DFT results

Compound; Space group; System; Method; Magnetic moment [μB per atom]; expt.
PtPdFe3; I4mm; -; DFT-r2SCAN; 1.86; -
NiPtAuZn; P4/mmm; 1 + 1 superlattice; r2SCAN+SOC; 0.15; -
CrSCl; -; sheet, bilayer, one layer rotated by 180°, Cl directly above Cl; HISS; 1.00; -
MnFe3PdNi; Pm; -; HSE12; 2.38; -
Y2Co4SiGe; Amm2; 1 + 1 superlattice; DFT-r2SCAN; 0.22; -
FeNiZn4Ag2; P4/mmm; -; DFT-r2SCAN; 0.30; -
Fe3CoAl4; P4/mmm; -; WC; 0.22; -
CoNi; P4/mmm; 3/3 superlattice; DFT-r2SCAN; 1.26; Co0.5Ni0.5 (alloy, fcc, Fm-3m): saturation moment per atom = 1.173 μB (298 K)
CrRuFeGa; F-43m; -; DFT (LDA); 0.25; -
CrAu5; Cmmm; -; DFT-r2SCAN; 0.73; -
Ta8MnFeP2; P422; 1/1 superlattice; DFT-PBEsol; 0.08; -
EuAgAs; P6_3/mmc; -; SOGGA11; 2.33; saturation moment per atom = 2.217 μB (single crystal, in a saturating field, in the basal plane, 2 K, dc magnetization at 9 T)